First-principles data

| formula | symmetry | case | method | remark | result | experiment |
|---|---|---|---|---|---|---|
| Co2NiAl3 | P-3m1 | (11-20) surface | r²SCAN | on (11−20), nearest to Co | energy of CH4's fragments side by side in r2SCAN 0.26 eV | - |
| Zr8Si8Sb3AsTe4 | Cmm2 | (001) surface, slab: large | RPBE | - | adsorption energy of H by RPBE 0.02 eV; adsorption energy of OH by RPBE 0.38 eV; adsorption energy of H less that of OH by RPBE -0.36 eV | - |
| La2AlN3 | C2/c | - | r²SCAN | - | volume 15 Å³/atom | - |
| CsBaTa3Ru8In2Sn5 | P-4m2 | - | r²SCAN+rVV10 | - | density 8.81 g/cm³; energy above competing phases 76 meV/atom; cohesive energy 5.55 eV/atom; states at Fermi level 0.27 per eV per atom | - |
| Pt2Nb4N3 | P63/mmc | spin polarisation off | r²SCAN | - | volume 13 Å³/atom | - |
| CsSc3Zr4N8 | P3m1 | - | r²SCAN, for its lowest face | - | surface energy 0.04 J/m² | - |
| Na2Zn11S12 | P42/nmc | - | r²SCAN+rVV10 | - | volume 19 Å³/atom | - |
| CuTi8Sn7F48 | P4/m | - | r²SCAN | - | energy of formation -3.1 eV/atom | - |
| RbReO4 (rubidium perrhenate) | I41/a | (123) surface | r²SCAN+rVV10 | - | surface energy 0.3 J/m2 | - |
| RhMoO4 | Cmmm | - | r²SCAN+U | - | shear modulus 107 GPa; Young's modulus 282 GPa | - |
| α-magnesium pyrovanadate | - | - | derived from HSE06, and from the study of self-trapping (r²SCAN, with the carrier's self-interaction removed), with any spin-orbit correction | - | calculated band gap, with any spin-orbit shift, less the depth of the self-trapped electron's level 3.01 eV | - |
| Li2In2TeSe3 | Pm | - | r²SCAN+rVV10 | - | binding energy of a hydrogen-like donor 3.9 meV; orbital radius of a hydrogen-like donor 49.3 Å; static permittivity that screens a point charge 37.6 | - |
| Sc2MnAl3 | R-3m | - | r²SCAN | - | bulk modulus 90 GPa | - |
| β-magnesium molybdate | - | - | r²SCANh | - | volume 13 Å³/atom | volume 13.23 Å³/atom (293 K, diffraction) |
| TiVO4(OH) | Cc | - | r²SCAN+U+rVV10 | - | net moment 0.0 μB/atom | - |
| HfNBr | Pmmn | - | r²SCAN | - | bulk modulus 33 GPa | - |